DFT results

## BiCu2In2Sb (space group P-4m2, No. 115), P = 1 GPa
DFT-LDA results
volume: 21.6 Å³ per atom

## NiTa2W3 (space group C2, No. 5), P = 8 GPa
HSE results
volume: 15.5 Å³ per atom

## ordered Sn0.2Ge0.8Te (space group Cm, No. 8), +2% [100] uniaxial strain
CHGNet 0.3.0 (machine-learned potential) results
volume: 28.5 Å³ per atom

## Hf2ZrSe4Te2 (space group P-3m1)
SCAN+rVV10 results
volume: 27.1 Å³ per atom

## Ag4Mg5Tl (space group P4/mmm, No. 123), under biaxial strain of +3% in the (001) plane
PET-OMat-S (machine-learned potential) results
volume: 20.2 Å³ per atom

## Au2Sn (space group Fm-3m, No. 225)
GGA-PBEsol results
volume: 21.7 Å³ per atom

## C4Cl3CoGeO4 (space group R3, No. 146), P = 1 GPa
rVV10 results
volume: 17.8 Å³ per atom

## MoRe2Te6 (space group C2/m, No. 12)
r2SCAN+rVV10 results
volume: 25.1 Å³ per atom

## Cs2H2Te (space group C2/c), -1% biaxial strain in the (010) plane
HSE results
volume: 35.6 Å³ per atom

## anti-rutile NTi2, under biaxial strain of +1.2% in the (100) plane
r²SCAN results
volume: 12.4 Å³ per atom
observed: unstrained NTi2 (P42/mnm): volume = 12.37 Å³/atom (diffraction)

## AuInPd (space group I4mm, No. 107)
PET-OMAD-S (machine-learned potential) results
volume: 17.2 Å³ per atom

## C2N2S (space group Pbca), +3% biaxial strain in the (100) plane
r2SCAN+D3(BJ)-ATM results
volume: 17.8 Å³ per atom
observed: unstrained C2N2S (Pbca): volume = 18.88 Å³/atom (diffraction)

## Ag2MgSiO4 (space group I-4), at 8 GPa
PET-MAD-S 1.6 (machine-learned potential) results
volume: 12.2 Å³ per atom

## C10H8N2S2 (space group P21/c), at 6 GPa
PET-MAD-S 1.6+D3(BJ) (machine-learned potential) results
volume: 8.4 Å³ per atom
observed: C10H8N2S2 (P21/c) at ambient pressure: volume = 10.94 Å³/atom (153 K, diffraction)

## Ge3Mg2 (space group Pnnm, No. 58)
r²SCAN results
volume: 20.6 Å³ per atom

## chalcopyrite CuGaS2
r²SCAN results
volume: 18.6 Å³ per atom
observed: volume = 18.75 Å³/atom (diffraction)

## AlNSmTi2 (space group P4/mmm, No. 123)
SevenNet-0 (machine-learned potential) results
volume: 17.4 Å³ per atom

## ordered In0.75Ga0.25Sn (space group Cmmm, No. 65)
GGA-PBEsol results
volume: 25.2 Å³ per atom

## CoCuSn2 (space group P-3m1, No. 164)
PET-OMat-S (machine-learned potential) results
volume: 18.1 Å³ per atom

## Co5Ta3 (space group Cmmm, No. 65), P = 8 GPa
r²SCAN results
volume: 12.5 Å³ per atom

## Ca3Hf2S7 (space group I4/mmm, No. 139)
GGA-PBEsol results
volume: 23.3 Å³ per atom

## F4Ge (space group I-43m, No. 217), P = 2 GPa
DFT-LDA results
volume: 12.5 Å³ per atom

## B2 GaRh (space group Pm-3m, No. 221)
DFT-LDA results
volume: 13.2 Å³ per atom
observed: volume = 13.55 Å³/atom (diffraction)

## F6GaK2Li (space group Fm-3m, No. 225), P = 2.5 GPa
PET-OMAD-S+D3(BJ) (machine-learned potential) results
volume: 11.7 Å³ per atom